Computed values

HgTiTeO6 (space group P312) | r2SCAN+rVV10 | volume 12.6 Å³/atom
AgCl (space group F-43m) | r2SCAN+rVV10 | volume 26.2 Å³/atom [experimental value: AgCl (Fm-3m): volume 21.33 Å³/atom (diffraction)]
NiBe7Zn4 (space group R-3m) | DFT-r2SCAN | volume 9.9 Å³/atom
Nb2CN (space group I41/amd) | DFT-r2SCAN | volume 11.0 Å³/atom
Y2ThNi2 (space group C2/m) | DFT-r2SCAN | volume 22.9 Å³/atom
half-Heusler ScRhTe | r2SCAN+rVV10 | volume 20.4 Å³/atom
CdCoO3 (space group Pnma) | DFT-r2SCAN | volume 10.5 Å³/atom
Al7As4PS3 (space group Pmc21) | r2SCAN+rVV10 | volume 22.4 Å³/atom
Zn2Ga4Cr3Te12 (space group C2/m) | r2SCAN+rVV10 | volume 29.1 Å³/atom
W28Tc4Si7 (space group P4mm) | DFT-r2SCAN | volume 15.3 Å³/atom
Sr4Al2Sb2Te3 (space group P63/mmc) | r2SCAN+rVV10 | volume 33.6 Å³/atom
ThCo2 (space group P6/mmm) | r2SCAN+rVV10 | volume 18.5 Å³/atom